DFT results

formula  space group  system  theory  remark  result  experiment
rhombohedral Bi  R-3m  -  optB88-vdW  -  longitudinal speed of sound 2.36 km/s; transverse speed of sound 1.25 km/s; Debye temperature 120 K  longitudinal speed of sound 2.18 km/s (polycrystal, 293 K), transverse speed of sound 1.1 km/s (293 K, isotropic solid), Debye temperature 120 K (compiled low-temperature limit)
perovskite O3PrSc  -  -  revPBE  4f levels left out  calculated band gap 4.32 eV  band gap 4.74 eV
Cr2O3  R-3c  -  r2SCAN+D3, with HSE06's ε∞  -  static permittivity 10.2  static permittivity 12 (corundum, at about 2 MHz)
Rb3Ta2AsS11  Cc  on the r2SCAN+rVV10 structure  HLE17  -  calculated least direct gap 2.22 eV  optical gap 2.21 eV (powder, electronic absorption spectroscopy)